Calculated properties

VC (vanadium monocarbide), (001) film, t ≈ 8 Å, outermost V atoms replaced with Zr
functional: GGA-PBEsol
average nearest-neighbour interatomic distance: 2.049 angstrom
distance between the outermost atomic planes: 7.386 angstrom
distance from a substituent to the closest unsubstituted atom of the slab: 2.103 angstrom

Sn₃Ge₂SiN₈ (Pm), vanadium-for-tin substitution (site 1 of 3), 16.7% V doping
functional: r²SCAN
total spin moment per cell: 1 μ_B
highest spin moment of any atom: 0.954 μ_B

K2NiF4-type barium orthostannate
functional: GGA-PBEsol
average volume per atom: 16.4 A^3/atom
measured: volume = 16.17 Å³/atom (diffraction)

CrSi2-type Sn₂Hf, (0001)-oriented surface, thickness t = 10.3 Å
functional: GGA-PBEsol
remark: doubtful: it includes the strain energy of another functional's geometry
surface formation energy: 1.39 J/m²